CrB-type calcium monosilicide (Cmcm) by revPBE => calculated E_g 0.0 eV
Cd5ZnP2Bi2 (Cmmm) by DFT (PBEsol) => calculated E_g 0.0 eV
MgCaCl4 (C2/m) by HSE06@PBE => calculated E_g 6.5 eV
(11-20)-oriented AlSrGe surface (P-6m2), 12.9 Å slab by r²SCAN+SOC => calculated E_g 0.0 eV [lab value: bulk AlSrGe (P-6m2): band gap 0 eV (a metal, no gap)]
(110)-oriented cubic aluminum monophosphide surface, 5.8 Å slab by DFT (r2SCAN) => calculated E_g 0.7 eV [lab value: bulk AlP (sphalerite, F-43m): band gap 2.5 eV (298 K)]
AlIn4As2Sb3 (R3m) by HSEsol => calculated E_g 0.0 eV
(010)-oriented SnHfO4 surface (Cmmm), 6.9 Å slab by hybrid DFT (HSE06) => calculated E_g 4.2 eV
MoW2TaS8 (P1) by PBE+D3(BJ) => calculated E_g 0.0 eV
In2SeS (Cm), sheet, 2 layers by vdW-DF-cx => calculated E_g 1.2 eV
(11-20)-oriented Ca3S2Se surface (P-6m2), 10.0 Å slab by HSE06@PBE => calculated E_g 3.0 eV
(010)-oriented Sn3Te2 surface (P21/m), 4.0 Å slab by DFT (PBE) => calculated E_g 0.3 eV
Sn3KP3 (Pnma) by PBE0@PBE => calculated E_g 2.2 eV
ordered In0.5Ga0.5As (Amm2) by DFT (PBE) => calculated E_g 0.0 eV [lab value: In0.5Ga0.5As (alloy, F-43m): band gap 0.75 eV]
(110)-oriented Si3C surface (Imm2), 6.5 Å slab by DFT (PBEsol) => calculated E_g 0.0 eV
indium(II) telluride (InTe), isolated sheet by HSE06@PBE => calculated E_g 1.9 eV
ScB2AlN4 (P3m1) by mBJ => calculated E_g 3.1 eV
stishovite (silicon(IV) oxide) (P42/mnm) by DFT (PBE) => calculated E_g 4.9 eV [lab value: optical gap 8.75 eV (single crystal, 290 K, optical absorption threshold)]
WNbO4 (Cm), isolated sheet, thickness of 2 layers by PBE+D3(BJ) => calculated E_g 0.0 eV
(100)-oriented Au2Sc surface (I4/mmm), 7.0 Å slab by DFT (r2SCAN) => calculated E_g 0.0 eV
(010)-oriented AlRe2Y2Sb surface (Amm2), 8.4 Å slab by DFT (r2SCAN) => calculated E_g 0.0 eV
(0001)-oriented rhombohedral yttrium oxide fluoride surface, 12.5 Å slab by HSE06@PBE => calculated E_g 6.3 eV [lab value: bulk YOF (R-3m): band gap 7.2 eV (powder)]
(110)-oriented zinc-blende copper monochloride surface, 9.4 Å slab by hybrid DFT (HSE06) => calculated E_g 2.7 eV [lab value: bulk CuCl (sphalerite, F-43m): band gap 3.4 eV (4.2 K, direct)]
GaZrHf (Ima2) by DFT (PBE) => calculated E_g 0.0 eV
akimotoite (MgSiO3) (R-3), (0001) surface, 4.6 Å film by PBE+D3(BJ) => calculated E_g 3.5 eV [lab value: bulk MgSiO3 (enstatite, Pbca): band gap 8.8 eV (300 K, normal-incidence specular reflectance)]
CoCr, (110) slab, thickness ≈ 9 Å, indexed as {100} in the underlying cubic cell, W substituted for the outermost Cr by DFT (PBE) => calculated E_g 0.0 eV
PbIn, (010) slab, thickness ≈ 10 Å, indexed as {110} in the underlying cubic cell, Sn substituted for the outermost In by DFT (LDA) => calculated E_g 0.0 eV
ordered Sc0.5In0.5N (Pmmn) by GW (G₀W₀@PBE) => calculated E_g 2.8 eV
Ga2AlAs3 (Imm2) by GLLB-SC => calculated E_g 1.4 eV
TiTa3Ge2Si6 (C2) by DFT (r2SCAN) => calculated E_g 0.0 eV
aluminium monoxycarbide (Al2CO) (P-6m2) by r²SCAN+rVV10 => calculated E_g 2.4 eV
(110)-oriented calcium dicarbide-I surface, 10.8 Å slab by PBEsol+D3 => calculated E_g 1.4 eV
Pb6Zn2Se3Te5 (Amm2) by AM05 => calculated E_g 0.0 eV